Calculated properties

1. thortveitite (Sc2Si2O7) (space group C2/m, no. 12), at 12 GPa: LDA calculated smallest direct gap 4.793 eV
2. BeZnSe2 (space group P-4m2, no. 115), +2% uniaxial strain along [001], other dimensions held: WC calculated smallest direct gap 2.110 eV
3. CdAlNO (space group Pmc2_1, no. 26), on the lattice of ZnAlNO: HSE calculated smallest direct gap 3.344 eV
4. ordered Ga0.25Al0.75N (space group R3m, no. 160): HSE calculated smallest direct gap 4.484 eV [experiment: Ga0.25Al0.75N (alloy, P63mc): band gap = 5.2 eV (film, doped, 295 K, photoluminescence)]
5. LaNbSe4 (space group P2/c): WC calculated smallest direct gap 0.643 eV
6. K2ThBr6 (space group P-31m, no. 162), +1% uniaxial strain along [11-20]: rVV10 calculated smallest direct gap 3.839 eV
7. ordered Cs0.25K0.25Rb0.5AgTe (space group I4mm, no. 107): HLE16 calculated smallest direct gap 2.189 eV
8. Ba2CuAgCd2S5 (space group Cm, no. 8), +2.25% biaxial strain in the (001) plane, other dimensions held: GW (G0W0@r²SCAN) calculated smallest direct gap 1.704 eV
9. tetragonal BaO2 (space group I4/mmm, no. 139), -0.75% uniaxial strain along [110]: HSE calculated smallest direct gap 3.805 eV, energy relative to the unstrained cell 0.351 meV/atom, uniaxial stress, positive in tension -0.964 GPa
10. NaPS2 (space group C2/c, no. 15): AM05 calculated smallest direct gap 1.373 eV
11. ordered Rb2S0.5Se0.5 (space group P4/mmm, no. 123), -1% biaxial strain in the (001) plane: r²SCAN calculated smallest direct gap 2.277 eV
12. ordered Ba0.75Sr0.25HfO3 (space group Amm2, no. 38), +3.6% biaxial strain in the (001) plane: HSE12 calculated smallest direct gap 5.482 eV
13. BeHgS2 (space group P-4m2, no. 115): HSE calculated smallest direct gap 2.120 eV, hole mass (harmonic mean over directions) 0.381 m_e
14. β-Ga2O3, +2% uniaxial strain along [010]: PBE0 calculated smallest direct gap 4.803 eV [experiment: unstrained Ga2O3 (β, C2/m): smallest direct gap = 4.9 eV (ARPES)]
15. CsScCdBr6 (space group P312, no. 149): HSE calculated smallest direct gap 4.233 eV
16. BaSrAg2S2Se (space group Cm): HSE12 calculated smallest direct gap 2.278 eV
17. ordered Cs0.5Rb0.5BrF (space group I4mm, no. 107), at 4 GPa: B3LYP+SOC calculated smallest direct gap 3.889 eV
18. AuRhS2 (space group R-3m, no. 166): evGW@r²SCAN calculated smallest direct gap 1.955 eV
19. InGa3Al2P6 (space group Pmm2, no. 25): HSE calculated smallest direct gap 2.094 eV
20. Sr2STe (space group P4/nmm): r²SCAN calculated smallest direct gap 2.606 eV
21. SrAs3 (space group C2/m, no. 12), on the lattice of BaAs3: HISS+SOC (remark: doubtful) calculated smallest direct gap 0.405 eV
22. CsAgO2 (space group C2/c, no. 15), on the lattice of RbAgO2: AM05 calculated smallest direct gap 1.395 eV
23. RbBTiO4 (space group F-43m, no. 216): TASK calculated smallest direct gap 5.051 eV
24. ordered Mg0.5Cd0.5PtO3 (space group R3, no. 146): r²SCAN calculated smallest direct gap 1.290 eV